Computed values

1. ordered Cd₀.₅Zn₀.₅Te in P3m1, trigonal, Cu dopant on a Cd site (site 3 of 3), 1 in 9: GGA-PBEsol substitution energy 0.92 eV
2. Be₄CuZn in F-43m, cubic: GGA-PBE lattice constant a 6.109 Å
3. YGe₂TaO₈ in I-4, tetragonal: r²SCAN (remark: doubtful: it includes the strain energy of another functional's geometry) energy of formation -2.62 eV/atom
4. BaSr₂O₃ in P-3m1, trigonal, neutral vacancy on the Sr sublattice, 24-atom cell, from the pure elements: GGA-PBEsol defect formation energy 7.56 eV
5. (110)-oriented ordered Sn₀.₅Si₀.₅O₂ surface in C222₁, orthorhombic, 15.8 Å film: HSE06@PBE computed smallest direct gap 4.420 eV
6. (10-10)-oriented AuCuSn₂ surface in P-3m1, trigonal, 14.9 Å film: GGA-PBE mean distance to the nearest neighbour 2.692 Å, distance between the film's outermost nuclei 13.31 Å, shortest distance between two atoms 2.640 Å
7. CdCoF4 in Cmmm, (010) surface, 13.9 Å film: RPBE electron affinity 5.10 eV
8. In2AsSb in P3m1, (11-20) surface, 9.0 Å film: HSE computed smallest direct gap 1.411 eV; vs expt.: InAs0.50Sb0.50 (alloy, zinc blende, F-43m): band gap = 0.11 eV (film, 5 K, magneto-infrared transmission)
9. CoNi₂B₃ in Amm2, orthorhombic: r²SCAN density of states within about 0.4 eV of the Fermi level 0.373 states/eV per atom
10. Ti3NbCN3 in R3m, neutral C vacancy, 32-atom cell: r²SCAN density of states within about 0.4 eV of the Fermi level 0.403 states/eV per atom
11. GaP, thin (10-10)-oriented layer, about 10 Å thick: PBE0@PBE computed band gap 2.76 eV
12. BiSbTe3 in P2/m, sheet, 2 layers: PET-OMat-S+D3(BJ) (machine-learned potential) cleavage energy 0.40 J/m2